Benchmark for KZnAs (P63/mmc)

Lattice constant c: calculated: PBEsol 10.16 Å; HSE06 10.35 Å | expt.: 10.234 Å (diffraction)
Volume: calculated: r2SCAN+D3(BJ) 25.4 Å³/atom; LDA 24.29 Å³/atom; PBEsol 25.83 Å³/atom; PET-OMAD-S (machine-learned potential) 25.81 Å³/atom; r2SCANh 26.14 Å³/atom; r2SCAN+rVV10 25.69 Å³/atom; SevenNet-l3i5 (machine-learned potential) 27.53 Å³/atom; vdW-DF-cx 25.72 Å³/atom; PET-OMat-S (machine-learned potential) 27.42 Å³/atom; HSEsol 25.78 Å³/atom; r²SCAN 26.22 Å³/atom; PBE 27.3 Å³/atom; HSE06 26.78 Å³/atom; GAM 28.75 Å³/atom | expt.: 26.43 Å³/atom (diffraction)
Lattice constant a: calculated: HSE06 4.239 Å; PBEsol 4.197 Å | expt.: 4.23 Å (diffraction)